Simulation summary

compound & space group & case & functional & remark & result & experimental value \\
\hline
BiSb3SeTe5 & Cm & neutral Sb vacancy (site 3 of 3), 30-atom cell & PBE+D4 & - & theoretical widest gap near the Fermi level 0.317 eV; theoretical gap between filled and empty levels 0.000 eV & - \\
MgMnTe2 & P-4m2 & Ga_Mg, 1-in-8 replacement & DFT-PBE & - & theoretical widest gap near the Fermi level 1.034 eV; theoretical gap between filled and empty levels 0.000 eV & - \\
InGaZnO4 & R3m & H_O (next to 3 In and 1 Zn), 1-in-16 replacement & PBE+D4 & - & theoretical widest gap near the Fermi level 1.720 eV; theoretical gap between filled and empty levels 0.000 eV & undoped InGaZnO4 (R-3m): band gap 3.27 eV (powder, optical gap) \\
Mg2CoO4 & Fd-3m & neutral Co-on-Mg antisite, 28-atom cell & DFT-PBE & doubtful & theoretical widest gap near the Fermi level 0.294 eV; theoretical gap between filled and empty levels 0.000 eV & - \\
cristobalite-type GeO2 & P41212 & Al_Ge, 1-in-8 replacement & HSE06@PBE & - & theoretical widest gap near the Fermi level 4.579 eV; theoretical gap between filled and empty levels 0.645 eV; net spin moment of the cell 1 μB; largest spin moment on one atom 0.121 μB & undoped GeO2 (rutile, P42/mnm): band gap 4.68 eV \\
MgZn5O6 & P3m1 & neutral V_O (site 4 of 6), 36 atoms/cell & DFT-PBE & - & theoretical widest gap near the Fermi level 1.322 eV; theoretical gap between filled and empty levels 1.322 eV & - \\
ZrSnS3Se & P3m1 & neutral Se vacancy, 24-atom cell & B3LYP & doubtful: the moment doesn't fit the electron count, so bands are partly filled on this k-mesh & theoretical widest gap near the Fermi level 0.982 eV; theoretical gap between filled and empty levels 0.000 eV; net spin moment of the cell 1 μB; largest spin moment on one atom 0.134 μB & - \\
Zn2GeSiN4 & Pc & - & HSE06@PBE & - & theoretical widest gap near the Fermi level 4.184 eV; theoretical gap between filled and empty levels 4.184 eV & - \\
löllingite (FeAs2) & - & P_As, doped with 6.25% phosphorus & DFT (LDA) & - & theoretical widest gap near the Fermi level 0.234 eV; theoretical gap between filled and empty levels 0.234 eV & undoped FeAs2 (marcasite, Pnnm): band gap 0.2 eV \\
chalcopyrite ZnGeP2 & - & neutral P_Ge, 32 atoms/cell & DFT-PBE & - & theoretical widest gap near the Fermi level 0.696 eV; theoretical gap between filled and empty levels 0.000 eV & undoped ZnGeP2 (I-42d): band gap 2.0 eV (single crystal, absorption edge and electroreflectance) \\
Bi2Al4O9 & Pbam & - & DFT-PBEsol & - & theoretical widest gap near the Fermi level 2.720 eV; theoretical gap between filled and empty levels 2.720 eV & - \\
ScTlS2 & P63/mmc & Hg_Tl, 1-in-8 replacement & DFT (r2SCAN) & - & theoretical widest gap near the Fermi level 1.065 eV; theoretical gap between filled and empty levels 0.000 eV & undoped ScTlS2 (P63/mmc): band gap 1.51 eV (optical) \\
ordered Ge0.5Si2.5N4 & I-4 & Al_Si (site 2 of 2), 1-in-20 replacement & DFT-PBEsol & - & theoretical widest gap near the Fermi level 3.411 eV; theoretical gap between filled and empty levels 0.000 eV & - \\
Al3PAs2 & I-4m2 & - & HSE06@PBE & - & theoretical widest gap near the Fermi level 2.108 eV; theoretical gap between filled and empty levels 2.108 eV & - \\
BPS4 & I-4 & - & HSE06@PBE & - & theoretical widest gap near the Fermi level 3.505 eV; theoretical gap between filled and empty levels 3.505 eV & BPS4 (alloy, Ibam): band gap 3.3 eV (UV-vis-NIR spectroscopy) \\
ScInO3 & R-3 & neutral In_Sc, 40 atoms/cell & DFT-PBEsol & - & theoretical widest gap near the Fermi level 2.989 eV; theoretical gap between filled and empty levels 2.989 eV & - \\
ordered PbS0.25Se0.75 & P4/mmm & - & DFT-PBE & - & theoretical widest gap near the Fermi level 0.293 eV; theoretical gap between filled and empty levels 0.293 eV & - \\
ZnWO4 & P2/c & - & DFT-PBE & - & theoretical widest gap near the Fermi level 2.941 eV; theoretical gap between filled and empty levels 2.941 eV & - \\
CdZn5O6 & P3m1 & - & hybrid DFT (HSE06) & - & theoretical widest gap near the Fermi level 1.719 eV; theoretical gap between filled and empty levels 1.719 eV & - \\
Ba2ZrPbO6 & Fm-3m & Sr substituting for Ba, 1 in 8 & PBE0@PBE & - & theoretical widest gap near the Fermi level 4.713 eV; theoretical gap between filled and empty levels 4.713 eV & - \\
BaSrF2Cl2 & Imma & I_Cl (9-fold site), 1-in-8 replacement & DFT-PBE & - & theoretical widest gap near the Fermi level 5.043 eV; theoretical gap between filled and empty levels 5.043 eV & - \\
InGaAlN3 & Cm & - & AM05 & - & theoretical widest gap near the Fermi level 0.944 eV; theoretical gap between filled and empty levels 0.944 eV & - \\
O3-KCrS2 & - & neutral S_i, 28 atoms/cell & optB88-vdW & - & theoretical widest gap near the Fermi level 1.188 eV; theoretical gap between filled and empty levels 1.188 eV & - \\
GaAl2N3 & P3m1 & neutral Ga_Al (site 1 of 2), 24 atoms/cell & DFT-PBE & - & theoretical widest gap near the Fermi level 2.930 eV; theoretical gap between filled and empty levels 2.930 eV & GaAl2N3 (alloy, P63mc): band gap 4.87 eV (film, optical transmittance and reflectance) \\